{"formula": "tetragonal Cs6O2BrI", "sg": "P4/mmm", "xc": "PBE+D3(BJ)", "E_form [eV/atom]": -1.36}
{"formula": "monoclinic Zr3SiO8", "sg": "P2/m", "case": "same cell size and shape as Sn3SiO8", "xc": "DFT (PBE)", "calculated minimum direct band gap [eV]": 2.693}
{"formula": "trigonal CuCoSe2", "sg": "P3m1", "xc": "PET-OMat-S (machine-learned potential)", "remark": "not the ground state", "E_form [eV/atom]": -0.10}
{"formula": "Al2PSb", "sg": "P3m1", "case": "-3% uniaxial strain along [11-20]", "xc": "PBE+D4", "remark": "without LO-TO splitting", "ω_max(Γ) [1/cm]": 425}
{"formula": "hexagonal FeAs", "sg": "P63/mmc", "case": "initial structure: P63/mmc", "xc": "WC", "remark": "doubtful: it includes the strain energy of another functional's geometry", "E_form [eV/atom]": -0.15, "experiment": "FeAs (westerveldite, Pnma): formation enthalpy = -43.51 kJ/mol (298.15 K)"}
{"formula": "orthorhombic Pd2NiCd", "sg": "Pmm2", "case": "same cell size and shape as Pd2NiZn", "xc": "DFT-LDA", "average nearest-neighbour interatomic distance [Å]": 2.576, "mean Cd-site bond distance (CN = 12) [Å]": 2.639}
{"formula": "GeSb2SeTe3", "case": "2D form, uniaxially strained by +1% along a shortest lattice vector, transverse dimensions unchanged", "xc": "DFT (PBEsol)", "remark": "doubtful", "electron affinity [eV]": 4.88}
{"formula": "orthorhombic AlB3N4", "sg": "Imm2", "case": "at 4 gigapascals", "xc": "PBE+D3(BJ)", "cell volume per atom [Å³ per atom]": 9.0}
{"formula": "rhombohedral CrTiCAs", "sg": "R3m", "xc": "SevenNet-l3i5 (machine-learned potential)", "elastic Debye temperature θD [K]": 458.2}
{"formula": "TiZrN2", "sg": "P-6m2", "xc": "PW91", "E_form [eV/atom]": -1.88}
{"formula": "orthorhombic BaTiO3", "sg": "Amm2", "xc": "DFT (PBEsol)", "energy relative to the Pm-3m phase [meV per atom]": -3.47}
{"formula": "rhombohedral Bi", "xc": "DFT (PBE)", "highest zone-center phonon frequency of the computed cell [1/cm]": 100.9}
{"formula": "orthorhombic GaAl4P5", "sg": "Imm2", "case": "same cell size and shape as GaAl4As5", "xc": "DFT-LDA", "average nearest-neighbour interatomic distance [Å]": 2.440, "mean P-site bond distance (CN = 4) [Å]": 2.442}
{"formula": "monoclinic GaAl2B3N6", "sg": "Cm", "xc": "DFT (r2SCAN)", "orientationally averaged effective hole mass (harmonic average) [m_e]": 0.785}
{"formula": "cubic Ni2PdSn", "sg": "F-43m", "case": "same cell size and shape as Ni2CuSn", "xc": "DFT (PBE)", "average nearest-neighbour interatomic distance [Å]": 2.600, "mean Pd-site bond distance (CN = 8) [Å]": 2.600}
{"formula": "β-Si3N4", "sg": "P63/m", "case": "[1-100] axis strained uniaxially by -1.2%", "xc": "DFT (PBE)", "calculated minimum direct band gap [eV]": 4.486, "experiment": "unstrained Si3N4 (cubic spinel, Fd-3m): band gap = 4.8 eV (powder, soft X-ray absorption and emission spectroscopy)"}
{"formula": "rhombohedral K2Br3", "sg": "R-3c", "case": "at 4 gigapascals", "xc": "DFT (r2SCAN)", "remark": "doubtful", "density of states within about 0.2 eV of the Fermi energy [states/eV per atom]": 0.569}
{"formula": "SnSi5C6", "sg": "P3m1", "xc": "PET-MAD-S 1.6 (machine-learned potential)", "polycrystalline shear modulus in the Voigt-Reuss-Hill approximation [GPa]": 151.1, "E_VRH [GPa]": 360.9, "elastic stiffness constant C11 [GPa]": 417.9, "elastic stiffness constant C12 [GPa]": 106.8, "elastic stiffness constant C13 [GPa]": 59.83, "elastic stiffness constant C33 [GPa]": 479.6}
{"formula": "trigonal WMo2VS8", "sg": "P3m1", "case": "+3% (0001) biaxial strain, out-of-plane dimension fixed", "xc": "DFT (PBE)", "density of states within about 0.4 eV of the Fermi energy [states/eV per atom]": 0.154, "spin polarization ratio near the Fermi energy [%]": -27.73, "largest atomic spin magnetic moment [μ_B]": 0.714}
{"formula": "cubic TaCo2", "sg": "Fd-3m", "xc": "DFT (PBEsol)", "remark": "without LO-TO splitting", "ω_max(Γ) [1/cm]": 374}
{"formula": "hexagonal Li3Sb", "sg": "P63/mmc", "xc": "PBE+D3", "orientationally averaged effective hole mass (harmonic average) [m_e]": 0.418}
{"formula": "monoclinic SiTeI2", "sg": "C2/m", "xc": "DFT (r2SCAN)", "remark": "doubtful: it includes the strain energy of another functional's geometry", "E_form [eV/atom]": 0.00}
{"formula": "SiS2-type BeCl2", "xc": "r²SCAN+rVV10", "cell volume per atom [Å³ per atom]": 21.5, "experiment": "volume = 22.58 Å³/atom (diffraction)"}
{"formula": "trigonal InB5N4P2", "sg": "P3m1", "case": "same cell size and shape as GaB5N4P2", "xc": "PBE+D3", "density of states within about 0.4 eV of the Fermi energy [states/eV per atom]": 0.297}
{"formula": "rhombohedral LiInO2", "sg": "R-3m", "case": "[0001] axis strained uniaxially by +0.75%", "xc": "PBE+D3(BJ)", "remark": "without LO-TO splitting", "ω_max(Γ) [1/cm]": 477}
{"formula": "Y2TaNbO8", "sg": "C2", "xc": "DFT (PBEsol)", "lattice parameter a [Å]": 6.963, "lattice parameter b [Å]": 10.90, "cell length c [Å]": 5.046, "density [g cm⁻³]": 6.644, "average nearest-neighbour interatomic distance [Å]": 1.957, "lattice parameter β (conventional cell) [°]": 130.9}
{"formula": "InGaS2", "case": "2D form, ε_biax = -0.5% in plane", "xc": "optB86b-vdW", "CBM effective mass [m_e]": 0.23}
{"formula": "TaPbSe2", "sg": "P-6m2", "case": "-3% uniaxial strain along [11-20]", "xc": "SevenNet-l3i5 (machine-learned potential)", "remark": "without LO-TO splitting", "ω_max(Γ) [1/cm]": 256}
{"formula": "hexagonal Cr4MoN5", "sg": "P-6m2", "xc": "PET-OMat-S (machine-learned potential)", "remark": "without LO-TO splitting", "ω_max(Γ) [1/cm]": 642}
{"formula": "monoclinic WV3Si2Ge2", "sg": "Pm", "case": "[010]–[100] shear strain: +4.5%", "xc": "rev-vdW-DF2", "density of states within about 0.2 eV of the Fermi energy [states/eV per atom]": 0.625}
{"formula": "tetragonal TiNbN2", "sg": "P4/mmm", "case": "same cell size and shape as HfTiN2", "xc": "DFT (PBEsol)", "density of states within about 0.4 eV of the Fermi energy [states/eV per atom]": 0.496}
{"formula": "Ge2SiN4", "sg": "P21/m", "case": "-2.4% biaxial strain in the (010) plane, other dimensions held", "xc": "DFT (PBE)", "remark": "doubtful", "strain energy per atom [meV per atom]": 23.17}